LaEuO2Se (I4mm) was studied in the Hubbard-I limit (on PBEsol, with multiplets scaled to measurement), where its charge transfer energy ΔCT from the occupied bands to the 4f shell equals 2.2 eV and its Ln valence from DFT+Hubbard-I equals 3. Within PBE+D3, sulfur tetrachloride (I-43m) is found to have a net magnetic moment μ of 0.00 μ_B/atom. Cs2N3Br (I4/mmm) was studied in r2SCAN+rVV10, where its net magnetic moment μ equals 0.00 μ_B/atom. LiMgSO4F (P-1) was studied in HSE06, where its theoretical direct band gap equals 8.24 eV, its ρ equals 2.73 g/cc and its decomposition energy (negative if stable) equals 9 meV atom⁻¹. Within r2SCAN, BaNb2C6N6 (P6/mmm) (remark: the magnetic order is undecided) is found to have a net magnetic moment μ of 0.24 μ_B/atom. potassium difluorophosphate (Pnma) was studied in r2SCAN+rVV10, where its net magnetic moment μ equals 0.00 μ_B/atom. Mo2MnO7 (R-3m) was studied in r2SCAN+U, where its ρ equals 2.71 g/cc and its decomposition energy (negative if stable) equals 38 meV atom⁻¹. Within r2SCAN, Sn3SrCs4Se9 (R3) is found to have a ρ of 4.53 g/cc, a decomposition energy (negative if stable) of -14 meV atom⁻¹ and a cohesive energy of 3.33 eV per atom. Within r2SCAN+rVV10, CrCsTe2 (R-3m) is found to have a net magnetic moment μ of 0.00 μ_B/atom. Os2Rb2O9 (R-3m) was studied in r2SCAN, where its ΔHf equals -1.20 eV per atom. Within PBE, MnCuS2 (Pna2_1) is found to have a net magnetic moment μ of 1.00 μ_B/atom. Na2HgO2 (I4/mmm) was studied in PBE, where its ρ equals 5.72 g/cc, its decomposition energy (negative if stable) equals -162 meV atom⁻¹ and its cohesive energy equals 2.80 eV per atom.